Calculated properties

At the GGA-PBEsol level, SnSi5 (space group I-4m2) ((001) in-plane biaxial strain of +3%, no out-of-plane cell relaxation) (remark: doubtful: the gap is so narrow that the bands may be inverted) shows an electron effective mass of 0.29 m_0.

According to GGA-PBEsol, HfSiC2 (space group P3m1) has an electron effective mass of 0.34 m_0.

According to DFT-LDA, Ca2MgC3N6 (space group C2/m) has an electron effective mass of 0.62 m_0.

At the GGA-PBE level, MgZnSe2 (space group R3m) shows an electron effective mass of 0.13 m_0.

Experiment gives unstrained AlAs (zincblende, F-43m) an electron mass of 0.35 m_e (X minimum). According to GGA-PBEsol, B3 AlAs ([001] axis strained uniaxially by -0.5%) (remark: doubtful: the result may have an error that comes from the set-up or the analysis) has an electron effective mass of 0.32 m_0.

According to PBE+U, Zn2STe (space group R3m) ([0001] axis strained uniaxially by -1%) has an electron effective mass of 0.14 m_0.

According to WC, GeSi3 (space group P3m1) (+1.6% equibiaxial strain in (0001)) (remark: doubtful) has an electron effective mass of 0.12 m_0.

At the GGA-PBEsol level, Ruddlesden-Popper Sr2TiO4 (space group I4/mmm) (-3% biaxial strain in the (001) plane) (remark: doubtful) shows an electron effective mass of 0.54 m_0.

According to GGA-PBEsol, TiSiC2 (space group P-4m2) (remark: doubtful: the gap is so narrow that the bands may be inverted) has an electron effective mass of 0.44 m_0.

As measured, BP (zincblende, F-43m) has an electron mass of 0.67 m_e (300 K). At the rSCAN level, wurtzite BP (space group P63mc) shows an electron effective mass of 0.34 m_0.

Measurements on CdSe (F-43m) find an electron mass of 0.119 m_e (film, doped, 10.5 nm, 4.2 K, cyclotron resonance). At the GGA-PBE level, zincblende CdSe (space group F-43m) (-0.5% equibiaxial strain in (001)) shows an electron effective mass of 0.06 m_0.

At the mBJ level, B2AsSb (space group R3m) (+1.5% [0001] uniaxial strain, lateral dimensions fixed) shows an electron effective mass of 0.32 m_0.

According to MS2, cubic BaF2 (space group Fm-3m) has an electron effective mass of 0.50 m_0.

According to GLLB-SC, tetragonal PbTiO3 (space group P4mm) (P = 5 GPa) (remark: doubtful) has an electron effective mass of 0.91 m_0.

At the TPSS level, CaI2 (space group Pnnm) shows an electron effective mass of 0.69 m_0.

At the vdW-DF-C09 level, NaBiSe2 (space group R-3m) shows an electron effective mass of 0.17 m_0.

According to GGA-PBEsol, cubic perovskite CsHgF3 (space group Pm-3m) (P = 2.5 GPa) has an electron effective mass of 0.32 m_0.

Experimentally, InP (zincblende, F-43m) at ambient pressure has an electron mass of 0.08 m_e (298 K). At the GLLB-SC level, zincblende InP (space group F-43m) (P = 1.5 GPa) shows an electron effective mass of 0.09 m_0.

According to r²SCAN, InGaBN3 (space group Imm2) has an electron effective mass of 0.20 m_0.

According to RPBE+D3, CaZn2P2 (space group P-3m1) ([0001] axis strained uniaxially by -3%) has an electron effective mass of 0.33 m_0.

At the mBJ level, alpha-Zr2N2S shows an electron effective mass of 0.46 m_0.

Experiment gives unstrained C (diamond, Fd-3m) an electron mass of 0.386 m_e (single crystal, conductivity, time-resolved cyclotron resonance). According to GGA-PBEsol, C (space group Fd-3m) (-1.6% equibiaxial strain in (001)) has an electron effective mass of 0.39 m_0.

At the GGA-PBEsol level, ScAlN2 (space group R3m) ([1-100] axis strained uniaxially by -0.5%) (remark: doubtful) shows an electron effective mass of 1.78 m_0.

According to GGA-PBEsol, cubic K3Bi (P = 1 GPa) has an electron effective mass of 0.07 m_0.

Experiment gives unstrained GaAs (F-43m) an electron mass of 0.067 m_e (bulk). At the GGA-PBEsol level, zincblende GaAs (space group F-43m) ([110], [001] shear strain component = +1.5%) shows an electron effective mass of 0.02 m_0.

At the r²SCAN level, zinc-blende AlP (space group F-43m) shows an electron effective mass of 0.32 m_0.

At the LAK level, MgZnTe2 (space group R3m) shows an electron effective mass of 0.15 m_0.

At the DFT-LDA level, Ag2AlInTe4 (space group I-4) shows an electron effective mass of 0.06 m_0.

At the GGA-PBEsol level, AgNCO (space group R3m) (in the unit cell of NaNCO) shows an electron effective mass of 0.68 m_0.

Experimentally, SiC (F-43m) has an electron mass of 0.31 m_e (zincblende). At the revPBE+D3(BJ) level, 3C-SiC (space group F-43m) shows an electron effective mass of 0.29 m_0.

At the MS2 level, cristobalite-type BAsO4 (space group I-4) (at 3 GPa) shows an electron effective mass of 0.64 m_0.

At the PBE+D3 level, LiInO2 (space group I41/amd) (-1% equibiaxial strain in (001)) shows an electron effective mass of 0.28 m_0.